Simulation summary

Cd (R-3m) was studied in PBE+D3, where its atomic volume equals 23 Å^3/atom. Experiment gives Cd (P63/mmc) a volume of 21.59 Å³/atom (diffraction).

CoFe$_{6}$Pt (P4/mmm) was studied in DFT (PBE), where its total magnetic moment per atom equals 2.3 μB per atom.